Computed values

Q: What does DFT-PBEsol give for N_O in Li2MnO2 (#164) (doped with 25% nitrogen) (remark: doubtful: differences from other cells or methods may come from unequal k-meshes, smearings or other settings)?
A: The maximum local spin moment is 3.942 μ_B.

Task: estimate the DFT-PBEsol result for a (001) film of CeTe (about 12 Å thick, with N for the outermost Te).
Answer: work function Φ 1.82 eV

Q: What does HSE06+D3(BJ) give for neutral F_i in InGaAlSb3 (#156) (supercell size: 24 atoms) (remark: doubtful)?
A: The total magnetic moment per cell is 0.000 μ_B and the maximum local spin moment is 0.000 μ_B.

Task: estimate the DFT-PBEsol result for neutral O_i in Mg2SnSiO6 (#146) (40-site supercell, all Δμ = 0 relative to the elemental phases).
Answer: E_form 2.22 eV

Task: estimate the DFT-PBE result for Al_Cu in CaCu2O3 (#59) (1 of 8 replaced).
Answer: electronic density of states near the Fermi level (within about 0.4 eV) 0.316 states/eV per atom

Task: estimate the HSE06@PBE result for ordered InSe0.5S0.5 (100) (#31) (6.0-Å-thick slab).
Answer: CBM depth below vacuum 4.63 eV

Q: What does DFT-PBEsol give for A-type Gd2O3?
A: The volume is 13.9 Å³ per atom.
Experimentally, Gd2O3 (Ia-3) has a volume of 15.70 Å³/atom (diffraction).

Task: estimate the LAK result for In_Al (next to 8 Al and 4 Cu) in Al2Cu (#10) (1 of 24 replaced) (remark: doubtful: it includes the strain energy of another functional's geometry).
Answer: substitution energy E_sub 1.21 eV

Task: estimate the DFT (LDA) result for P_As (next to 4 Cu and 5 Mn) in Mn3CuAs2 (#99) (doped with 25% phosphorus).
Answer: electronic density of states near the Fermi level (within about 0.4 eV) 0.698 states/eV per atom, spin polarization near the Fermi level -28.53 %, total magnetic moment per cell 12.66 μ_B and maximum local spin moment 2.834 μ_B

Task: estimate the DFT (LDA) result for RhCo2NiAl4 (#123).
Answer: electronic density of states near the Fermi level (within about 0.4 eV) 0.482 states/eV per atom, spin polarization near the Fermi level 5.77 % and maximum local spin moment 0.228 μ_B

Q: What does MACE-MPA-0 (machine-learned potential) give for LaYO3 (010) (#11) (7.5-Å-thick slab)?
A: The surface formation energy is 1.07 J/m².

Task: estimate the DFT-r2SCAN result for PdNiGe2 (110) (#25) (4.8-Å-thick slab) (remark: doubtful: it includes the strain energy of another functional's geometry).
Answer: surface formation energy 0.76 J/m²